When ZnSrO2 (space group No. 166) ((10-10) in-plane biaxial strain of -2%) is calculated with DD-RSH-CAM+SOC, the calculated band-gap energy is 5.59 eV. Measurements on ZnSrO2 (Pnma) find a band gap of 3.95 eV (nanostructure, optical absorption edge).

When cubic perovskite HfSnO3 is calculated with HSE06, the calculated band-gap energy is 2.67 eV.

When M-type LuTaO4 (space group C2/c) (-0.5% uniaxial strain along [001]) is calculated with HISS, the calculated band-gap energy is 6.56 eV.

When Ga5In2P7 (space group No. 119) is calculated with PBEsol, the calculated band-gap energy is 1.19 eV.

When ZnNaAs (space group No. 187) is calculated with HSE06, the calculated band-gap energy is 0.78 eV.

When Sn3AgCa (space group No. 107) is calculated with HSE06, the calculated band-gap energy is 0.00 eV.

When In4AlAsBi4 (space group No. 160) is calculated with SOGGA, the calculated band-gap energy is 0.00 eV.

When TaRb2SBr5 (space group No. 107) is calculated with HSE06, the calculated band-gap energy is 2.86 eV.